First-principles data

| Formula | Symmetry | Case | Method | Remark | Result | experiment |
|---|---|---|---|---|---|---|
| SnC2O4 | C2/c | - | r2SCAN+rVV10 | - | ρ 3.68 g/cm3; formation energy with respect to competing phases 166 meV per atom; cohesive energy per atom 5.56 eV/atom | - |
| PbGe12Si11O46(O2) | P1 | - | HSE06 | - | theoretical electronic band gap Eg with SOC included 4.13 eV | - |
| SmCu(CN2)2 | R-3m, rhombohedral | - | HSE06 | 4f levels left out | theoretical minimum direct band gap 3.06 eV; theoretical electronic band gap Eg with SOC included 2.87 eV | - |
| ringwoodite (dimagnesium silicate) | - | - | r²SCAN | - | volume per atom 9 A^3/atom | volume = 9.36 Å³/atom (diffraction) |
| Cu2CdGe3S8 | P2, monoclinic | S vacancy defect | the study of a defect in HSE06 (on r2SCAN's structures) | - | defect acceptor ionization energy EA − EV calculated with HSE06 1.06 eV; ΔE between deepest V_anion level and nearest band edge (HSE06) 0.98 eV | - |
| PdCu2Zn5 | I4/mmm | - | r²SCAN | - | G 35 GPa; Young modulus 96 GPa | - |
| KTa2W4N8 | Pmm2, orthorhombic | - | r²SCAN | - | magnetization M 0.0 Bohr magnetons per atom | - |
| Ti2TaAu2N2 | P6_3/mmc, hexagonal | - | r²SCAN | - | maximum atomic magnetic moment μ_max 0.54 Bohr magnetons; magnetization 0.00 T; absolute spin polarisation at the Fermi level 0.00 %; energy by which FM order is favored over the best competing order -28 meV per magnetic atom | - |